crystal & space group & system & experiment & method & V/N [Å³ per atom] \\
\hline
L12 HfPt$_3$ & - & -2.25% (001) biaxial strain & unstrained HfPt3 (P63/mmc): volume = 15.83 Å³/atom (diffraction) & r²SCAN+D3(BJ)-ATM+SOC & 15.6 \\
V$_4$N$_3$ & I4/mmm & - & - & DFT-r2SCAN & 9.4 \\
Cd3ZnS2Te2 & P3m1 & at 6 GPa & - & DFT-PBEsol & 25.3 \\
BaAuIn$_2$Si & I4mm & - & - & HSEsol & 24.3 \\
Na2HgBr3Cl & Cm & - & - & DFT-PBEsol & 28.8 \\
ZrTiGe2 & P2/m & - & - & DFT-r2SCAN & 17.7 \\
Ti$_2$Rh & I4/mmm & - & - & DFT (LDA) & 14.4 \\
MgLaPt$_2$P$_2$ & P$\bar{3}$m1 & - & - & PET-OMat-S (machine-learned potential) & 19.0 \\